{"compound": "TaIrRh(10-10) surface", "space_group": "P63/mmc", "system": "thickness t = 11.4 Å", "method": "r²SCAN", "surface energy γ [J m-2]": 2.5}
{"compound": "CrMn2Si(110) surface", "space_group": "Fm-3m", "system": "thickness t = 5.9 Å", "method": "SevenNet-l3i5 (machine-learned potential)", "surface energy γ [J m-2]": 2.2}
{"compound": "PbC2N2S2", "space_group": "C2/c", "system": "neutral N_C center, 28-atom cell, μi = μi(pure element)", "method": "AM05", "remark": "doubtful: it includes the strain energy of another functional's geometry", "formation energy [eV]": 1.3}
{"compound": "Pt2Si3", "space_group": "P63/mmc", "system": "Co_Si center (4-fold site), substitution level 1/18", "method": "HSE", "N(E) within ~0.4 eV of EF [states/eV per atom]": 0.249}
{"compound": "ordered InSe0.75S0.25", "system": "neutral Vac_Se center (site 3 of 6) in a sheet, supercell of 32 atoms", "method": "HSE03", "remark": "doubtful", "electron affinity χ [eV]": 4.8}
{"compound": "Cd3HgZnS5(11-20) surface", "space_group": "R3m", "system": "thickness t = 6.1 Å", "method": "SOGGA", "computed band gap [eV]": 1.6}
{"compound": "InGaS2", "space_group": "P63mc", "system": "sheet, 2 layers", "method": "r²SCAN+D3(BJ)", "conduction-band effective mass [m₀]": 0.22}
{"compound": "Ca6SeTe4S", "space_group": "C2/m", "method": "r²SCAN", "harmonic average of the effective mass of holes over crystal directions [m₀]": 0.380, "Voigt–Reuss–Hill shear modulus [GPa]": 29.56, "Young's modulus (Voigt–Reuss–Hill average) [GPa]": 72.48, "mixing energy relative to Ca6SeTe5 and Ca6SeS5 in the C2/m structure [meV atom⁻¹]": 28.05, "Poisson's ratio νH in the Hill approximation": 0.226, "longitudinal wave velocity of the polycrystalline aggregate [km/s]": 4.577}
{"compound": "SrRuFeGe2", "space_group": "I-4m2", "system": "(100) surface, 4.1 Å film", "method": "HSE", "net magnetization [μB per atom]": 0.6}
{"compound": "TlAlMo2O8", "space_group": "P-3m1", "system": "neutral Vac_Mo center, supercell of 36 atoms", "method": "PBEsol+SOC", "total spin magnetic moment of the cell [μ_B]": 0.004, "largest atomic spin magnetic moment [μ_B]": 0.005}
{"compound": "Ni3AsS(010) surface", "space_group": "Pmc21", "system": "thickness t = 12.9 Å", "method": "PET-OMat-S (machine-learned potential)", "surface energy γ [J m-2]": 0.6}
{"compound": "KTe", "space_group": "P63/mmc", "method": "PET-OMat-S (machine-learned potential)", "mean atomic volume [Å³/atom]": 43, "measured": "volume 42.70 Å³/atom (diffraction)"}